Simulation summary

SCAN+rVV10 gives Sc₂SiO (R3̄m, rhombohedral) a volume of 15 Å³/atom.
PET-OMat-S (machine-learned potential) predicts that Ni₂FeGaN (P4/mmm, tetragonal) has a volume of 11 Å³/atom.
vdW-DF2 gives Ga₂SbNAs₂ (P3m1, trigonal) a volume of 23 Å³/atom.
r2SCAN predicts that InAl4N4As (I-4) has a volume of 13 Å³/atom.
r2SCAN predicts that ZrPd2PtSi4 (Pm) has a volume of 16 Å³/atom.
HSE06 gives BeHgGeSe4 (I-4) a volume of 24 Å³/atom.
SevenNet-0 (machine-learned potential) gives ZnCrSi₄O₁₀ (P4/ncc, tetragonal) a volume of 13 Å³/atom.
r2SCAN predicts that CsFeF6 (R-3) has a volume of 16 Å³/atom.
r2SCAN+D3(BJ) gives monoclinic tetrathiafulvalene (C₆H₄S₄) a volume of 14 Å³/atom. Measurements on it find a volume of 13.85 Å³/atom (98 K, diffraction).
PBEsol predicts that PuPt2Si2 (P4/nmm) (+1.5% biaxial strain in the (001) plane) (remark: not the ground state) has a volume of 17 Å³/atom.
r2SCAN predicts that Cr₂W₅ (C2/m, monoclinic) has a volume of 15 Å³/atom.
SevenNet-l3i5+D3(BJ) (machine-learned potential) gives NaHS (P4/nmm) a volume of 18 Å³/atom.